Computed values

At the GGA-PBE level, a lead-for-titanium substitution (site 1 of 2) in Ti3Zr2N5 in C2/m (1 of 9 replaced) shows a lattice parameter along the a axis of 10.47 Å, a b-axis lattice constant of 3.168 Å, a unit-cell parameter c of 7.781 Å, an average bond length at the dopant site (6 nearest neighbors) of 2.422 Å and a volumetric strain based on volume per atom of 4.811 %.

According to GGA-PBEsol, a (11-20) slab of CuPt-ordered In2PAs (thickness t = 8.4 Å) has an E_vac − E_CBM of 4.0 eV.

At the PET-OMat-S (machine-learned potential) level, a (001) slab of Fe in Fd-3m (thickness t = 7.7 Å) shows a surface energy of 2.6 J/m². Experiment gives Fe (Im-3m) a mean surface energy of 2.1 J/m² (generally measured just below the melting point).

At the GGA-PBE level, gallium at a substitutional site in fcc Au (Ga doping level: 6.25%) shows a lattice parameter along the a axis of 4.151 Å, an average bond length at the dopant site (12 nearest neighbors) of 2.912 Å and a volumetric strain based on volume per atom of -0.423 %.

At the GGA-PBEsol level, TiPbO3 in I4/mcm shows a theoretical electronic band gap of 1.5 eV.

According to GGA-PBE, an yttrium-for-zirconium substitution in Zr2TiHfO8 in Fmm2 (1 of 4 replaced) has a total magnetization of the cell of 0.993 μ_B and a maximum local spin moment of 0.094 μ_B.

At the SevenNet-l3i5 (machine-learned potential) level, the (110) surface of L10 NiPt in P4/mmm (7.7 Å film) shows a surface energy of 1.9 J/m².

At the PET-OMAD-S+D3(BJ) (machine-learned potential) level, a bromine-for-sulfur substitution (site 2 of 3) in W4S3Se5 in P3m1 (1 of 9 replaced) shows a substitution energy E_sub of 1.3 eV.

According to LDA, BiSbSTe2 in R3m (remark: doubtful: the gap is so narrow that the bands may be inverted) has an average electron effective mass of 0.17 m_0.

At the GGA-PBEsol level, a nitrogen-for-oxygen substitution (next to 1 Mg and 3 Mo) in majindeite (Mo3Mg2O8) (1 of 16 replaced) (remark: doubtful: the cell's symmetry or starting geometry may have kept it from a lower structure) shows a near-Fermi-level density of states (DOS, window half-width ≈ 0.4 eV) of 0.213 states/eV per atom.

According to LAK, a carbon-for-nitrogen substitution in TiN in I4/mmm (25% C doping, -0.75% biaxial strain in the (001) plane) has a near-Fermi-level density of states (DOS, window half-width ≈ 0.4 eV) of 0.304 states/eV per atom.

According to GGA-PBEsol, a neutral gallium self-interstitial in GaIn2N3 in Pm (supercell of 24 atoms) has a largest atomic shift in the host crystal of 2.010 Å.

According to PET-MAD-S 1.6 (machine-learned potential), sellaite (MgF2) has a volume per atom of 11 Å^3/atom. As measured, it has a volume of 10.88 Å³/atom (diffraction).

At the r²SCAN level, a neutral tellurium self-interstitial in SnPb4Se4Te in Cm (supercell of 30 atoms) shows a theoretical max. energy gap near EF of 0.295 eV and a theoretical HOMO-LUMO energy gap ΔEHL of 0.295 eV. Experimentally, undoped SnPb4Se4Te (alloy, Fm-3m) has a band gap of 0.14 eV (300 K, handbook value).

At the HSEsol level, a two-dimensional (2D) nanosheet of CdI2-type SnSe2 (1-layer slab) shows a theoretical electronic band gap of 1.4 eV. In experiments on bulk SnSe2 (CdI2 type, P-3m1), the band gap is 0.97 eV (single crystal, 300 K, indirect, forbidden transitions, optical absorption edge).

According to r²SCAN, InGa2AlS6 in R3 has a formation energy of -0.8 eV atom⁻¹.

According to PBE+D3(BJ), an aluminum-for-indium substitution (next to 1 In and 3 Se) in GaIn3Te2Se2 in P3m1 (1 of 12 replaced) has a substitution energy E_sub of -0.2 eV.

At the LDA level, a (110) slab of B2 MoW (thickness t = 13.3 Å) shows a near-Fermi-level density of states (DOS, window half-width ≈ 0.2 eV) of 0.628 states/eV per atom.

According to GGA-PBE, Hf2CN in C2/m has a separation of the closest pair of atoms of 2.237 Å.

According to SevenNet-0 (machine-learned potential), Nb2LiNaO6 in R3 has a volume per atom of 13 Å^3/atom.

At the HSE06@PBE level, a (100) slab of SiGeO4 in P-421m (thickness t = 4.4 Å) shows an ionisation energy of 9.2 eV.

At the optB88-vdW level, Nb2InScS4Se4 in Cm (remark: doubtful: it includes the strain energy of another functional's geometry) shows a ΔH_mix relative to InNbS2Se2 (Pm) and ScNbS2Se2 (Pm) of 7.163 meV per atom.

At the BLYP level, a two-dimensional (2D) nanosheet of WSSe (remark: doubtful) shows an E_vac − E_CBM of 4.2 eV.

According to GGA-PBE, a film with its surfaces parallel to the (110) planes of CeS (~10 Å thick, outermost Ce replaced by Mn) (remark: doubtful) has an average distance from each atom to its closest neighbor of 2.566 Å, a distance between the outermost atomic planes of 7.875 Å and a nearest-neighbour distance from a substitution site to the rest of the slab of 2.304 Å.

At the PET-MAD-S 1.6 (machine-learned potential) level, a nitrogen-for-carbon substitution (next to 1 Hf and 3 Mo) in MoHf2SiC4 in P3m1 (1 of 16 replaced) shows a substitution energy E_sub of -1.6 eV.

According to GGA-PBEsol, a (010) slab of Co4ZrCaSi4 in C2/m (thickness t = 7.6 Å) has a WF of 4.3 eV.

According to PBE+D3(BJ), TiS3 in P21/m has a theoretical max. energy gap near EF of 0.249 eV and a theoretical HOMO-LUMO energy gap ΔEHL of 0.249 eV. In experiments on it, the band gap is 1.3 eV.

According to GGA-PBE, Nb substituting for Zr in ZrWCO in R3m (1 in 7) (remark: doubtful: it includes the strain energy of another functional's geometry) has a substitution energy E_sub of 1.0 eV.

According to GGA-PBEsol, a (010) slab of Nb2AsP in Imm2 (thickness t = 3.4 Å) has an E_vac − E_CBM of 4.9 eV.

According to GGA-PBEsol, a (10-10) slab of Ga2AlN3 in P-3m1 (thickness t = 10.3 Å) (remark: doubtful: it includes the strain energy of another functional's geometry) has a surface energy of 3.4 J/m².

According to GGA-PBEsol, a film with its surfaces parallel to the (010) planes of CoFe2 (~8 Å slab cut parallel to {110} of the cubic parent structure, with Mn occupying the outermost Fe sites) has an average distance from each atom to its closest neighbor of 2.374 Å, a distance between the outermost atomic planes of 6.054 Å and a nearest-neighbour distance from a substitution site to the rest of the slab of 2.380 Å.

According to PET-OMAD-S (machine-learned potential), the (11-20) surface of InGaS3 in R3c (12.7 Å film) has a surface energy of 0.2 J/m².